| formula | space group | method | remark | enthalpy of formation [eV/atom] | observed |
|---|---|---|---|---|---|
| Hf₄TiV₂N₇ | R3m, No. 160 | HSE06 | not the ground state; doubtful | -1.52 | - |
| ScNbFeSi2 | C2/m | r2SCAN+rVV10 | - | -0.61 | - |
| LaPdHg | P6̄2m, No. 189 | HSE06 | doubtful: it includes the strain energy of another functional's geometry | -0.87 | - |
| CaPt₂AlGe | P4/nmm, No. 129 | HSE06 | doubtful: it includes the strain energy of another functional's geometry | -1.01 | - |
| PtAuAg₂ | P6̄m2, No. 187 | MACE-MPA-0 (machine-learned potential) | - | -0.03 | - |
| Sc₂Fe₃Al | P6₃/mmc, No. 194 | PET-OMat-S (machine-learned potential) | - | -0.35 | - |
| PbO | P6₃mc, No. 186 | HSE06 | doubtful: it includes the strain energy of another functional's geometry | -0.97 | PbO (litharge, P4/nmm): formation enthalpy = -219.4 kJ/mol, or -1.137 eV/atom (298.15 K) |
| Ba3Ta2O7 | I4/mmm | PBEsol | - | -2.94 | - |
| Ir₂O₂F₃ | C2/c, No. 15 | r²SCAN | - | -1.29 | - |
| YPt2Pd3 | R-3m | PBEsol | - | -0.59 | - |
| stillwellite-type PbBPO₅ | - | TM | doubtful: it includes the strain energy of another functional's geometry | -2.17 | - |
| NaLiBeGeSe₄ | I4̄, No. 82 | vdW-DF3-opt2 | - | -0.81 | - |
| Sn₃Se₄ | C2/m, No. 12 | SevenNet-0 (machine-learned potential) | - | -0.39 | - |
| β-MgMoO₄ | C2/m, No. 12 | HSE06 | doubtful: it includes the strain energy of another functional's geometry | -2.36 | formation enthalpy = -329.9 kcal/mol (298 K) |
| ordered In₀.₃₇₅Ga₀.₅Al₀.₁₂₅As | Pm, No. 6 | r²SCAN | - | -0.42 | - |
| NiAgCu₂ | R3̄m, No. 166 | LDA | doubtful: it includes the strain energy of another functional's geometry | 0.16 | - |
| karrooite (MgTi₂O₅) | - | LAK | doubtful: it includes the strain energy of another functional's geometry | -3.35 | formation enthalpy = -2509 kJ/mol (298 K, NIST-JANAF thermochemical tables) |
| ordered Ba₀.₂₅Sr₀.₇₅O | Amm2, No. 38 | WC | doubtful: it includes the strain energy of another functional's geometry | -2.60 | - |
| PbSnSSe | Cm, No. 8 | PBEsol | - | -0.48 | - |
| HfSiSe4 | I41/a | PBEsol | - | -0.68 | - |
| Mg3Ge2 | P4/mbm | PET-OMAD-S (machine-learned potential) | - | -0.17 | - |
| HfTaFe4 | F-43m | r²SCAN | - | -0.16 | - |
| Al₂GaB₃N₆ | P31m, No. 157 | LDA | doubtful: it includes the strain energy of another functional's geometry | -1.16 | - |
| Ti₂Ni₃Si₄ | P3̄m1, No. 164 | PET-OMat-S (machine-learned potential) | - | -0.38 | - |
| Pd₅Ni₇ | Cmmm, No. 65 | HSE06 | doubtful: it includes the strain energy of another functional's geometry | -0.17 | - |
| VMn₂As | Fm3̄m, No. 225 | PET-OMat-S (machine-learned potential) | - | -0.24 | - |
| CsKTe₃ | Cmc2₁, No. 36 | MS2 | - | -0.80 | - |
| PbSnSe₂ | P4/nmm, No. 129 | LDA | doubtful: it includes the strain energy of another functional's geometry | -0.44 | - |
| MgSc2Zn | Fm-3m | PET-OMAD-S (machine-learned potential) | - | -0.17 | - |
| Fe4Pt3Pd2 | C2/m | r2SCAN+rVV10 | - | -0.25 | - |
| ordered Mg₀.₅Zn₀.₅S | P3m1, No. 156 | r²SCAN | - | -1.30 | - |
| MgZn₂N₂ | P3̄m1, No. 164 | r2SCAN+D3(BJ) | - | -0.37 | - |